First-principles data

compound & symmetry & method & remark & result & measured \\
\hline
olivine-type lithium nickel phosphate & - & r2SCAN0 & - & lattice parameter a 9.980 angstrom; cell parameter along the b axis 5.818 angstrom; unit cell dimension c 4.647 angstrom & a = 10.032, b = 5.854, c = 4.677 Å (olivine, single crystal, 300 K, Pnma setting, diffraction, on the paper's own axes) \\
hafnium germanate & I4$_{1}$/a, tetragonal & PBE+D3 & - & lattice parameter a 4.879 angstrom; unit cell dimension c 10.561 angstrom & a = 4.862 Å (scheelite, X-ray diffraction) \\
Ni3Ti-type HfPd$_{3}$ & - & r²SCAN & - & lattice parameter a 5.620 angstrom; unit cell dimension c 9.228 angstrom & a = 5.606, c = 9.211 Å (TiNi3 type) \\
α-Bi$_{2}$O$_{2}$(SeO$_{3}$) & - & revPBE & - & lattice parameter a 12.282 angstrom; cell parameter along the b axis 17.029 angstrom; unit cell dimension c 5.625 angstrom & a = 11.425, b = 16.244, c = 5.487 Å (293 K, diffraction, on the paper's own axes) \\
L12 ThRh$_{3}$ & - & rVV10 & - & lattice parameter a 4.178 angstrom & a = 4.11 Å (AuCu3 type, polycrystal, 298 K, about 2% off stoichiometry, Rh-poor, X-ray powder diffraction) \\
MgNi$_{3}$C & Pm-3m, cubic & PBE+D3 & - & lattice parameter a 3.778 angstrom & a = 3.806 Å (cubic antiperovskite, powder) \\
vulcanite cupric telluride & - & GGA-PBE & - & lattice parameter a 3.268 angstrom; cell parameter along the b axis 4.016 angstrom; unit cell dimension c 7.776 angstrom & a = 3.155, b = 4.092, c = 6.956 Å (diffraction, on the paper's own axes) \\
trisilver phosphate & P-43n, cubic & revPBE & - & lattice parameter a 6.195 angstrom & a = 6.01 Å (H2_1, diffraction) \\
Ba$_{2}$BiFeS$_{5}$ & Pnma, orthorhombic & LDA & - & lattice parameter a 11.762 angstrom; cell parameter along the b axis 8.829 angstrom; unit cell dimension c 8.311 angstrom & a = 12.121, b = 8.913, c = 8.837 Å (293 K, diffraction, on the paper's own axes) \\
fcc iridium & Fm-3m, cubic & revPBE+D3 & - & lattice parameter a 3.825 angstrom & a = 3.839 Å (fcc, synthetic) \\
NiPS3 & C2/m & r2SCAN+D4 & - & lattice parameter a 5.806 angstrom; cell parameter along the b axis 10.052 angstrom; unit cell dimension c 6.649 angstrom; β 106.85 degrees & a = 5.815, b = 10.087, c = 6.627 Å (monoclinic layered, powder XRD, on the paper's own axes) \\
lanthanum nickel dicarbide & Amm2, orthorhombic & RPBE & - & lattice parameter a 4.031 angstrom; cell parameter along the b axis 4.598 angstrom; unit cell dimension c 6.190 angstrom & a = 3.96, b = 4.564, c = 6.203 Å (orthorhombic Amm2, powder XRD, on the paper's own axes) \\
orthorhombic perovskite strontium metaplumbate & - & revPBE+D3 & - & lattice parameter a 6.064 angstrom; cell parameter along the b axis 8.406 angstrom; unit cell dimension c 5.905 angstrom & a = 5.952 Å (14 K, powder XRD, on the paper's own axes) \\
molybdenum(V) fluoride & C2/m, monoclinic & GGA-PBEsol & it relaxed far from the starting structure & lattice parameter a 10.188 angstrom; cell parameter along the b axis 14.574 angstrom; unit cell dimension c 6.164 angstrom; β 87.48 degrees & a = 9.472, b = 14.12, c = 5.086 Å (single crystal, 100 K, single-crystal XRD, on the paper's own axes) \\
CsCl-type ScRu & - & RPBE & - & lattice parameter a 3.238 angstrom & a = 3.203 Å (experimental lattice constant quoted from earlier work) \\
rock-salt SrS & Fm-3m & revPBE+D3 & - & lattice parameter a 5.975 angstrom & a = 6.02 Å (298 K) \\